DFT results

Calculations on monoclinic CsMoCl₃ in C2/c, No. 15 with r2SCAN+U yield a ρ of 3.51 g/cm3 and an energy above the convex hull of competing phases of 120 meV/atom.
Calculations on Mg2Si in P63/mmc with PBE yield a net spin moment of 0.0 Bohr magnetons per atom.
Calculations on trigonal MgZr₂Br₆ in P3̄m1, No. 164 with r2SCAN+rVV10 yield a reaction energy for loss of bromine as a solid of 2.14 eV/atom and a first-step mass loss due to Br release of 23.3 %.
Calculations on Cs2AuClF8 in Immm with r2SCAN yield a net spin moment of 0.0 Bohr magnetons per atom.
Calculations on monoclinic K₃NiOTe in P2₁, No. 4 with r2SCAN yield a calculated minimum direct band gap of 0.61 eV.
Calculations on tetragonal KLuF₄ in P4/mmm, No. 123 with r2SCAN yield a calculated energy gap of 6.7 eV.
Calculations on orthorhombic BeScAlS₄ in Pnma, No. 62 with r2SCANh yield a formation enthalpy of -1.6 eV/atom.
With vdW-DF3-opt2, we obtain for cubic HgI₂ in Pa3̄, No. 205 a volume of 43 Å^3/atom. When HgI2 (P42/nmc) is measured, the volume is 39.67 Å³/atom (200 K, diffraction).
With r2SCAN+rVV10, we obtain for tetragonal BaMnPF in P4/nmm, No. 129 a net spin moment of 0.0 Bohr magnetons per atom.
With r2SCAN, we obtain for orthorhombic Cr₃MnB₂ in Fdd2, No. 43 a G of 195.3 GPa and a Young's modulus E of 457 GPa.
Calculations on rhombohedral AcSI in R3̄m, No. 166 with r2SCAN yield a volume of 40 Å^3/atom.
Calculations on tetragonal Zr₂FeCo₂NiSi₄ in P4̄m2, No. 115 with r2SCAN yield a G of 105.8 GPa and a Young's modulus E of 266 GPa.